Calculated properties

## hexagonal Zr3Ru3As2P (P-62m, hexagonal)
r²SCAN results
mean atomic volume: 16.0 Å³/atom

## monoclinic Na2S2O6 (P21/c, monoclinic)
GGA-PBE results
mean atomic volume: 18.3 Å³/atom

## hexagonal Zr5Al3B (P63/mcm, hexagonal), no spin
r²SCAN results
mean atomic volume: 18.9 Å³/atom

## tetragonal BaMnGe (P4/nmm, tetragonal)
r²SCAN results
mean atomic volume: 26.9 Å³/atom
experiment: volume = 26.93 Å³/atom (diffraction)

## trigonal Sr3Ca5Ni (P3m1, trigonal), no spin
r²SCAN results
mean atomic volume: 42.9 Å³/atom

## tetragonal Tm2In (I4/mmm, tetragonal)
r²SCAN results
mean atomic volume: 27.1 Å³/atom
experiment: Tm2In (P63/mmc): volume = 26.58 Å³/atom (diffraction)

## orthorhombic ZnBe2O3 (Cmcm, orthorhombic)
r²SCANh results
mean atomic volume: 9.1 Å³/atom

## Y4Pt3As4 (Imm2)
GGA-PBE results
mean atomic volume: 21.6 Å³/atom

## tetragonal SrAcCuH6 (I4mm, tetragonal)
r²SCANh results
mean atomic volume: 11.6 Å³/atom

## Sc3Os2Si3 (Cmcm)
r²SCAN results
mean atomic volume: 16.9 Å³/atom

## Rh2CoSn (I4/mmm)
r²SCAN results
mean atomic volume: 14.7 Å³/atom

## hexagonal NpPd2Cd3 (P6/mmm, hexagonal)
GGA-PBE results
mean atomic volume: 21.5 Å³/atom

## tetragonal LaOCl
r²SCAN results
mean atomic volume: 19.6 Å³/atom
experiment: volume = 19.46 Å³/atom (diffraction)

## layered perovskite Sr2TiO4
r²SCAN results
mean atomic volume: 13.6 Å³/atom
experiment: volume = 13.58 Å³/atom (diffraction)

## orthorhombic NaBiO2 (Fdd2, orthorhombic)
r²SCAN+rVV10 results
mean atomic volume: 15.0 Å³/atom
experiment: NaBiO2 (C2/c): volume = 15.60 Å³/atom (diffraction)

## Ni2RhTe2 (P21/m)
GGA-PBE results
mean atomic volume: 18.5 Å³/atom

## tetragonal Ba2CuAlS4 (I-4, tetragonal)
HSE06 results
mean atomic volume: 24.6 Å³/atom

## orthorhombic Sc3GaO6 (Pna21, orthorhombic)
HSE06 results
mean atomic volume: 11.8 Å³/atom

## tetragonal K2PdBr4 (P4/mmm, tetragonal)
r²SCAN+rVV10 results
mean atomic volume: 32.5 Å³/atom
experiment: volume = 33.79 Å³/atom (diffraction)

## orthorhombic TlBiSn2S6 (Pmn21, orthorhombic)
r²SCAN+rVV10 results
mean atomic volume: 23.3 Å³/atom

## FePtF6 (P-1)
r²SCAN results
mean atomic volume: 12.8 Å³/atom

## cubic Mn2Ge (F-43m, cubic)
r²SCAN results
mean atomic volume: 16.5 Å³/atom

## Pt2SnSi (Pmn21)
r²SCAN results
mean atomic volume: 17.3 Å³/atom

## LiIrO3 (C2/m)
r²SCAN results
mean atomic volume: 11.2 Å³/atom

## orthorhombic RbCuO (Cmcm, orthorhombic)
r²SCAN results
mean atomic volume: 23.5 Å³/atom
experiment: RbCuO (I4/m): volume = 22.12 Å³/atom (diffraction)

## CsBa2Ta3O8S2 (P4/mmm)
GGA-PBE results
mean atomic volume: 17.9 Å³/atom

## trigonal Mg2In2Se5 (P-3m1, trigonal)
r²SCAN+rVV10 results
mean atomic volume: 25.5 Å³/atom

## tetragonal NaTaNi2Sb2 (I-42d, tetragonal)
r²SCAN results
mean atomic volume: 18.3 Å³/atom

## GdHgCd (P63/mmc)
GGA-PBE results
mean atomic volume: 25.0 Å³/atom

## LiBi3O6 (R3)
r²SCAN+D4 results
mean atomic volume: 14.0 Å³/atom

## H26Si14C5O25 (P1)
r²SCAN+rVV10 results
mean atomic volume: 16.0 Å³/atom

## tetragonal CsF (I4/mcm, tetragonal), no spin
r²SCAN results
mean atomic volume: 37.0 Å³/atom
experiment: CsF (Fm-3m): volume = 27.11 Å³/atom (diffraction)